Computed values

- Bi$_{2}$Ge$_{2}$O$_{7}$ (#227), uniaxial [001] strain of +2.4%: PET-OMAD-S+D3(BJ) (machine-learned potential) V/N 12 Å3/atom
- Sc6GaAl (P-6m2): MACE-MPA-0 (machine-learned potential) V/N 21 Å3/atom
- Hg$_{4}$BeSe$_{5}$ (#82), under biaxial strain of -1.6% in the (100) plane: PBEsol V/N 26 Å3/atom
- delafossite ScCuO$_{2}$ (#166): B3LYP theoretical E$_{g}$ 4.1 eV; vs experiment: optical gap 3.88 eV (3-layer polytype, powder, UV-vis absorption spectra)
- InGeP (P3m1), +1.5% biaxial strain in the (0001) plane, other dimensions held: HSE06 average nearest-neighbour interatomic distance 2.485 Å, d$_{min}$(In–first shell) 2.540 Å, first-shell In bond distance (max.) 2.673 Å
- Rb3AuGe4 (Pmmn): r²SCAN electron effective mass 0.58 m_0
- Rb3NaAg2Bi2 (Pm): PET-OMat-S (machine-learned potential) V/N 39 Å3/atom
- Al$_{4}$ZrTa (#216), using the HfZrAl$_{4}$ cell parameters: HSE06 theoretical E$_{g}$ 0.0 eV